Computed values

WMoN2 [P-3m1], uniaxial [0001] strain of +0.5% by PET-OMat-S (machine-learned potential) -> volume per atom 10 Å3/atom
Ba2LaCu2NbO8 [P4/mmm] by r²SCAN -> volume per atom 14 Å3/atom
SrPbTi2O6 [P4/mmm] by MACE-MPA-0 (machine-learned potential) -> volume per atom 12 Å3/atom
Li2TaNbO6 [R3] by SevenNet-l3i5 (machine-learned potential) -> volume per atom 11 Å3/atom
PbGeSSe [Pmn2_1] by DFT-LDA -> volume per atom 23 Å3/atom
RbSn2N3O12 [R-3] by MACE-MPA-0 (machine-learned potential) -> volume per atom 12 Å3/atom
wurtzite ZnTe [P63mc], +0.8% biaxial strain in the (0001) plane by PBE+D3(BJ) -> volume per atom 28 Å3/atom; vs measured: unstrained ZnTe (P63mc): volume 27.59 Å³/atom (diffraction)
In4N2PAs [Pm] by GGA-PBEsol -> volume per atom 21 Å3/atom
Co3Pd [C2/m], under biaxial strain of -0.75% in the (001) plane by GGA-PBEsol -> volume per atom 11 Å3/atom
M'-YTaO4 by GGA-PBEsol -> volume per atom 12 Å3/atom; vs measured: volume 12.25 Å³/atom (diffraction)
Pt4Pd2GeSi2 [Immm] by PET-OMat-S (machine-learned potential) -> volume per atom 16 Å3/atom
Nb6AsP5 [Imm2] by GGA-PBEsol -> volume per atom 16 Å3/atom
TiMo2ReS8 [P-6m2] by rev-vdW-DF2 -> volume per atom 18 Å3/atom
TiSiC2 [P3m1], -2% uniaxial strain along [0001] by GGA-PBE -> volume per atom 12 Å3/atom
Cu2NiSn [Amm2] by PET-OMAD-S (machine-learned potential) -> volume per atom 13 Å3/atom; vs measured: Cu2NiSn (Fm-3m): volume 13.26 Å³/atom (diffraction)
Ga2PAs [P3m1], ordering with P3m1 symmetry, 17% of pairs unlike by GFN1-xTB (tight binding) -> volume per atom 23 Å3/atom